Ge2Sb2S5, sheet, two layers, parallel, S over Sb by r2SCAN+rVV10 -> CBM depth below vacuum 4.78 eV
Mn2S2TeSe (Pm), 1 + 1 superlattice by rev-vdW-DF2 -> enthalpy of formation -0.51 eV per atom
monoclinic HfCl4 (No. 13) by r2SCAN+D3(BJ) -> density 3.963 g/cm^3, mean distance to the closest neighbouring atom 2.368 Å, unit-cell edge length a 6.287 Å, cell length b 7.318 Å, lattice constant c 6.169 Å, conventional unit cell angle β 109.0 deg; vs expt.: density = 3.9 g/cm³, a = 6.327, b = 7.377, c = 6.2 Å (diffraction, on the paper's own axes)
monoclinic Ti2Zr2SiGe (No. 12), 2 + 2 superlattice by r²SCAN -> electronic density of states near the Fermi level (within about 0.4 eV) 1.085 states/eV per atom
orthorhombic Ga2PAs (No. 31) by PBE -> density 4.582 g/cm^3, mean distance to the closest neighbouring atom 2.407 Å, unit-cell edge length a 3.979 Å, cell length b 7.963 Å, lattice constant c 5.612 Å, average bond length from Ga to its 4 closest atoms 2.436 Å
trigonal CoPdNi (No. 156) by EAM (force field) -> incompressibility 160 GPa
orthorhombic MnFeW2Si4 (No. 25), 1 + 1 superlattice by MACE-MPA-0 (machine-learned potential) -> Hill-averaged shear modulus GH 65.39 GPa, E_VRH 171.4 GPa
WSeTe, sheet by HSE06 -> theoretical direct gap Eg,dir 2.018 eV
monoclinic AgIn (No. 12) by PBEsol -> average bond length from In to its 12 closest atoms 3.079 Å
PtS2, sheet, two layers, parallel, S over a deeper S by rev-vdW-DF2 -> VBM depth below vacuum 5.74 eV
tetragonal GaNiZn2Sb2 (No. 115), 2 + 2 superlattice by PBEsol -> enthalpy of formation -0.03 eV per atom
hexagonal Mn3Sn (No. 194) by PBE -> unit-cell edge length a 5.447 Å, lattice constant c 4.313 Å, density 8.494 g/cm^3, mean distance to the closest neighbouring atom 2.529 Å, average bond length from Mn to its 12 closest atoms 2.684 Å; vs expt.: a = 5.67, c = 4.53 Å (diffraction)
trigonal Al2NP (No. 156) by PET-MAD-S 1.6 (machine-learned potential) -> enthalpy of formation -0.82 eV per atom
InGaSSe, sheet, two layers, parallel, Se over S by PBE+D3(BJ) -> theoretical energy gap 1.35 eV
rhombohedral Y2ScInN4 (No. 166), 1 + 1 superlattice by LDA -> enthalpy of formation -1.61 eV per atom
GaS, sheet, two layers, parallel, S over Ga by PET-OMAD-S+D3(BJ) (machine-learned potential) -> bilayer binding energy 0.433 J/m2